Ni1 Sn4 (Fmmm); DFT-LDA; cell volume per atom: 22.5 Å³ per atom
Sn3C2Ge (Cm); HSE06 hybrid DFT; cell volume per atom: 19.4 Å³ per atom
Au2 Ba1 Rh1 (R-3m); r2SCAN meta-GGA; cell volume per atom: 25.2 Å³ per atom
orthorhombic iron(II) disulfide, under 4 GPa pressure; mBEEF; cell volume per atom: 13.1 Å³ per atom [observed: FeS2 (Pnnm) at ambient pressure: volume = 13.61 Å³/atom (diffraction)]
ordered K1.5Na0.5Te (P-4m2); optB88-vdW; cell volume per atom: 41.8 Å³ per atom
La2 Ni1 Zn1 (Amm2), under 6 GPa pressure; DFT (PBEsol); cell volume per atom: 21.2 Å³ per atom
HgCd2STe2 (Cm); SCAN+rVV10; cell volume per atom: 30.9 Å³ per atom
Al2 As1 Ga3 Sb4 (R3m); r2SCAN meta-GGA; cell volume per atom: 27.9 Å³ per atom
SbGaS3 (R3c); HSE06 hybrid DFT; cell volume per atom: 22.7 Å³ per atom
HfRhPt (P63/mmc); vdW-DF-cx; cell volume per atom: 16.0 Å³ per atom
Ba1 Ga2 N4 Si1 (I-42m); r2SCAN meta-GGA; cell volume per atom: 13.0 Å³ per atom
Cd2 Pt3 (C2/m); DFT-LDA; cell volume per atom: 16.0 Å³ per atom
magnesium chloride (P6_3mc); HSE06+D3(BJ); cell volume per atom: 21.4 Å³ per atom [observed: MgCl2 (P-3m1): volume = 22.68 Å³/atom (diffraction)]
Ge1 Li2 Se3 (Imm2); SG4; cell volume per atom: 23.1 Å³ per atom
Lu4 N1 O3 (Pm-3m); OFR2; cell volume per atom: 12.7 Å³ per atom
As2 Ga3 In2 P3 (R3m), biaxial ε∥ = +1%, (11-20) plane; HSE06 hybrid DFT; cell volume per atom: 23.8 Å³ per atom